{"formula": "WRuN2", "sg": "P3m1", "xc": "revPBE", "calculated band gap E_g [eV]": 0.00}
{"formula": "B2 cesium bromide", "case": "under an applied pressure of 1 GPa", "xc": "DFT (LDA)", "average electron effective mass [m0]": 0.29}
{"formula": "ordered Hf₀.₅Zr₀.₅", "sg": "No. 65", "case": "under an applied pressure of 4.5 GPa", "xc": "RPBE", "mean atomic volume [Å³/atom]": 22.2}
{"formula": "Cu3 O12 Sc1 V4", "sg": "No. 12", "xc": "DFT-r2SCAN", "net spin moment [μB per atom]": 0.05}
{"formula": "Ba1 Hf2 O6 Pb1", "sg": "No. 25", "xc": "LAK", "remark": "doubtful", "m_h* (harmonic average over directions) [m0]": 1.686}
{"formula": "LaAg2", "sg": "P6/mmm", "xc": "DFT (LDA)", "density of electronic states g(E) within roughly 0.2 eV on either side of the Fermi level [states/eV per atom]": 0.884, "⟨v_F⟩ [10⁵ m/s]": 4.065}
{"formula": "In2O", "sg": "Pn-3m", "xc": "MS2", "mean atomic volume [Å³/atom]": 20.9}
{"formula": "CaCuP", "sg": "P63/mmc", "case": "-0.75% biaxial strain in the (0001) plane", "xc": "DFT-r2SCAN", "strain energy E_s [meV per atom]": 1.574, "average of the two in-plane principal stresses (tension taken as positive) [GPa]": -1.628}
{"formula": "Ge1 O4 V1", "sg": "No. 65", "xc": "DFT-PBE", "net spin moment [μB per atom]": 0.16}
{"formula": "Co1 Ir1 Ru1 W1", "sg": "No. 47", "case": "-0.75% strain applied along the [100] axis", "xc": "DFT-PBEsol", "density of electronic states g(E) within roughly 0.2 eV on either side of the Fermi level [states/eV per atom]": 0.526, "⟨v_F⟩ [10⁵ m/s]": 4.684, "strain energy E_s [meV per atom]": 0.846, "uniaxial stress (tension positive) [GPa]": -2.705}
{"formula": "Ge2 Pb1 Si1", "sg": "No. 156", "xc": "r²SCAN+rVV10", "remark": "doubtful: it includes the strain energy of another functional's geometry", "heat of formation [eV atom⁻¹]": 0.26}
{"formula": "Nb1 S4 V1", "sg": "No. 187", "case": "(0001) biaxial strain, ε = -1.2%", "xc": "optB86b-vdW", "density of electronic states g(E) within roughly 0.2 eV on either side of the Fermi level [states/eV per atom]": 0.636, "spin polarisation near the Fermi level [%]": -17.17, "highest spin magnetic moment among all atomic sites [Bohr magnetons]": 0.884}
{"formula": "Fe2 Ni1", "sg": "No. 164", "xc": "DFT-PBE", "density of electronic states g(E) within roughly 0.2 eV on either side of the Fermi level [states/eV per atom]": 0.964, "⟨v_F⟩ [10⁵ m/s]": 3.041, "spin polarisation near the Fermi level [%]": -65.94, "highest spin magnetic moment among all atomic sites [Bohr magnetons]": 2.616, "E − E(I4/mmm) [meV per atom]": 58.54}
{"formula": "La1 O6 Pb2 Ta1", "sg": "No. 148", "xc": "PW91", "mean atomic volume [Å³/atom]": 15.9}
{"formula": "Ge2 Sc2 Te5", "sg": "No. 164", "xc": "rev-vdW-DF2", "heat of formation [eV atom⁻¹]": -0.70}
{"formula": "ordered LiCa₂Zn₀.₅Cd₀.₅", "sg": "No. 166", "case": "(0001) biaxial strain, ε = -3%", "xc": "DFT-PBEsol", "lattice constant a [Å]": 5.171, "lattice parameter c [Å]": 26.66, "calculated density [g/cm3]": 2.839, "mean nearest-neighbor separation [Å]": 3.157, "shortest Ca–X distance (X in the first shell) [Å]": 3.140, "maximum first-shell Ca–neighbour separation r_max [Å]": 3.722}
{"formula": "Ga3 N4 Y1", "sg": "No. 65", "xc": "DFT-PBE", "calculated density [g/cm3]": 6.605, "mean nearest-neighbor separation [Å]": 2.149, "lattice constant a [Å]": 6.337, "b lattice parameter [Å]": 8.723, "lattice parameter c [Å]": 3.221, "mean bond length between the Ga site and its 6 nearest neighbours [Å]": 2.205}
{"formula": "ordered GaP₀.₂₅As₀.₅Sb₀.₂₅", "sg": "No. 38", "xc": "PET-OMat-S (machine-learned potential)", "lowest ω_opt(Γ) (< 0 if imaginary) [cm-1]": 43.80}
{"formula": "ordered PdGe₀.₅Si₀.₅", "sg": "No. 31", "case": "(001) biaxial strain, ε = +0.75%", "xc": "DFT-PBEsol", "density of electronic states g(E) within roughly 0.2 eV on either side of the Fermi level [states/eV per atom]": 0.240, "strain energy E_s [meV per atom]": 1.038, "average of the two in-plane principal stresses (tension taken as positive) [GPa]": 1.499}
{"formula": "La1 Mg1 Mo1 O6 Rb1", "sg": "No. 216", "xc": "HSE06@PBE", "calculated direct band gap [eV]": 3.891}
{"formula": "PtIrAl", "sg": "P3m1", "xc": "PET-OMat-S (machine-learned potential)", "K_0 [GPa]": 214}
{"formula": "ordered CuSn₀.₅Ge₀.₅O₂", "sg": "No. 164", "xc": "DFT-PBE", "density of electronic states g(E) within roughly 0.2 eV on either side of the Fermi level [states/eV per atom]": 0.342}
{"formula": "chalcopyrite copper indium diselenide", "sg": "No. 122", "case": "+2% strain applied along the [001] axis", "xc": "PBE+D3(BJ)", "mean atomic volume [Å³/atom]": 24.9, "expt.": "unstrained CuInSe2 (I-42d): volume = 24.26 Å³/atom (diffraction)"}
{"formula": "β-strontium disilicide", "case": "(110) biaxial strain, ε = +1.5%", "xc": "PET-OMat-S (machine-learned potential)", "mean atomic volume [Å³/atom]": 23.5, "expt.": "unstrained SrSi2 (I41/amd): volume = 22.63 Å³/atom (diffraction)"}